{"compound": "tetragonal AgCdHgGaTe4", "space_group": "I-4", "method": "PET-OMAD-S (machine-learned potential)", "volume [Å³/atom]": 32.2}
{"compound": "hexagonal LaPt2Ag3", "space_group": "P6/mmm", "method": "r2SCAN meta-GGA", "volume [Å³/atom]": 19.9}
{"compound": "rhombohedral Al5N3P2", "space_group": "R3m", "method": "DFT (PBEsol)", "volume [Å³/atom]": 13.8}
{"compound": "tetragonal TaCo2Ru", "space_group": "P4/mmm", "method": "r2SCAN meta-GGA", "volume [Å³/atom]": 12.7}
{"compound": "hexagonal NaAlAsH", "space_group": "P6_3mc", "method": "HSE06 hybrid DFT", "volume [Å³/atom]": 18.7}
{"compound": "zincblende InSb", "system": "-2% [110] uniaxial strain", "method": "r2SCAN meta-GGA", "volume [Å³/atom]": 34.9, "expt.": "unstrained InSb (F-43m): volume 34.12 Å³/atom (diffraction)"}
{"compound": "Nb3V3AlSn", "space_group": "R3", "method": "HSE06 hybrid DFT", "volume [Å³/atom]": 16.1}
{"compound": "tetragonal Y4NS3", "space_group": "I4/mmm", "method": "r2SCAN meta-GGA", "volume [Å³/atom]": 19.7}
{"compound": "tetragonal K2NiBr5", "space_group": "I4mm", "method": "MS1", "volume [Å³/atom]": 33.7}
{"compound": "tetragonal Hf3ScTa4Ga4", "space_group": "I4mm", "method": "DFT (PBEsol)", "volume [Å³/atom]": 18.3}
{"compound": "orthorhombic ordered In0.25Ga0.5Al0.25", "space_group": "Pmmm", "method": "DFT (PBEsol)", "volume [Å³/atom]": 19.6}
{"compound": "rhombohedral Mg3Rh3In", "space_group": "R-3m", "method": "PET-OMat-S (machine-learned potential)", "volume [Å³/atom]": 17.6}
{"compound": "tetragonal ordered Mg0.25Cd0.25Zn0.5O", "space_group": "I-4m2", "system": "biaxially strained by +2% in the (001) plane", "method": "r2SCAN meta-GGA", "volume [Å³/atom]": 10.9}
{"compound": "orthorhombic Ni6BiSb", "space_group": "Cmmm", "method": "HSE06 hybrid DFT", "remark": "doubtful: it relaxed to a cell whose proportions differ from the given one's by over 8%", "volume [Å³/atom]": 13.0}
{"compound": "monoclinic Si2GeC", "space_group": "Cm", "method": "DFT (PBEsol)", "volume [Å³/atom]": 15.7}
{"compound": "rhombohedral CS14", "space_group": "R-3m", "system": "P = 6 GPa", "method": "SevenNet-0+D3(BJ) (machine-learned potential)", "volume [Å³/atom]": 19.9, "expt.": "CS14 (R-3m) at ambient pressure: volume 25.30 Å³/atom (diffraction)"}
{"compound": "orthorhombic W2B3", "space_group": "Imm2", "method": "HSE06 hybrid DFT", "volume [Å³/atom]": 9.6}
{"compound": "cubic Sr2ScPO6", "space_group": "Fm-3m", "method": "r2SCAN meta-GGA", "volume [Å³/atom]": 11.1}
{"compound": "monoclinic La2ScZrP4", "space_group": "P2/m", "method": "DFT (PBEsol)", "volume [Å³/atom]": 21.8}
{"compound": "H2AlI5", "space_group": "P1", "method": "PET-OMat-S+D3(BJ) (machine-learned potential)", "volume [Å³/atom]": 33.7}
{"compound": "tetragonal CsNaMnTe2", "space_group": "I-4m2", "method": "HSE06 hybrid DFT", "volume [Å³/atom]": 36.5}
{"compound": "tetragonal ZrGaAl2", "space_group": "I4/mmm", "system": "P = 5 GPa", "method": "DFT-LDA", "volume [Å³/atom]": 16.1}
{"compound": "monoclinic Re3S4SeTe", "space_group": "Cm", "method": "r2SCAN+D3(BJ)", "volume [Å³/atom]": 19.3}
{"compound": "trigonal Al2TaC3", "space_group": "P-3m1", "method": "DFT (PBEsol)", "volume [Å³/atom]": 10.2}
{"compound": "tetragonal ordered ZrSiSe0.5S0.5", "space_group": "P4mm", "method": "DFT-LDA", "volume [Å³/atom]": 17.0}
{"compound": "monoclinic AuCuGa2Te3Se", "space_group": "Cm", "method": "r2SCAN meta-GGA", "volume [Å³/atom]": 27.3}
{"compound": "CaGeO3 perovskite", "space_group": "Pnma", "system": "+0.5% [001] uniaxial strain", "method": "r2SCAN meta-GGA", "volume [Å³/atom]": 10.4, "expt.": "unstrained CaGeO3 (Pnma): volume 10.32 Å³/atom (diffraction)"}
{"compound": "cubic RuAl2", "space_group": "Fm-3m", "method": "DFT (PBEsol)", "volume [Å³/atom]": 16.4}
{"compound": "tetragonal Cr6ZnSi", "space_group": "P4/mmm", "method": "PET-OMat-S (machine-learned potential)", "volume [Å³/atom]": 12.3}
{"compound": "rhombohedral RbNaCdSnCl6", "space_group": "R3", "method": "r2SCAN meta-GGA", "volume [Å³/atom]": 28.8}
{"compound": "tetragonal BaWO4", "space_group": "I4_1/amd", "method": "DFT-LDA", "volume [Å³/atom]": 18.2}
{"compound": "rhombohedral ordered Ga0.2In0.8As0.6P0.4", "space_group": "R3m", "method": "r2SCAN meta-GGA", "volume [Å³/atom]": 26.3}